Computed values

| Compound | Symmetry | Case | Method | Remark | Result | experimental value |
|---|---|---|---|---|---|---|
| In2Ga2AlSb5 | Imm2 | - | PBE | without LO-TO splitting | highest-frequency Γ mode without LO–TO splitting 289 1/cm | - |
| NiZnGa2 | P-3m1 | - | PET-OMat-S (machine-learned potential) | - | softest optical mode frequency at q = 0 (negative if unstable) 91.54 1/cm | - |
| BaSrF4 | P4/mmm | -1% biaxial strain in the (100) plane | PBE | - | static dielectric constant 8 | - |
| B2 CoAl | Pm-3m | ε_[111] = -1%, uniaxial | PBE | - | density of electronic states g(E) within roughly 0.2 eV on either side of the Fermi level 0.441 states/eV per atom; mean carrier speed at the Fermi energy 3.099 10⁵ m/s; energy relative to the unstrained structure 1.301 meV atom⁻¹; uniaxial stress (tension positive) -3.538 GPa | - |
| cubic perovskite CsSnI3 | - | - | PET-OMat-S (machine-learned potential) | - | mean atomic volume 50 Å³/atom | CsSnI3 (Pnma): volume 43.59 Å³/atom (300 K, diffraction) |
| Sr2ZrTiO6 | P4/mcc | - | PBE+U | - | calculated E_gap 2.9 eV | - |
| zincblende ZnTe | - | -1% biaxial strain parallel to (001) | PBE | doubtful | mean electronic dielectric constant ε∞ 9.069 | unstrained ZnTe (sphalerite, F-43m): electronic permittivity 7.28 |
| fluorite CdF2 | Fm-3m | - | LDA | - | calculated E_gap 2.6 eV | band gap 8.0 eV (approximate value) |
| HfZrN2 | P-6m2 | - | PBE | - | mean atomic volume 12 Å³/atom | - |
| LuGa2AlS6 | R3 | - | LDA | - | mh* (harmonic average over directions) 1.040 m_e | - |
| CoAuPb4 | I422 | - | PBEsol | - | density of electronic states g(E) within roughly 0.2 eV on either side of the Fermi level 0.845 states/eV per atom; DOS spin polarization near EF -45.70 %; maximum local spin moment 1.440 Bohr magnetons | - |
| Li4TiO4 | Cmcm | - | GLLB-SC | doubtful | mh* (harmonic average over directions) 2.533 m_e | - |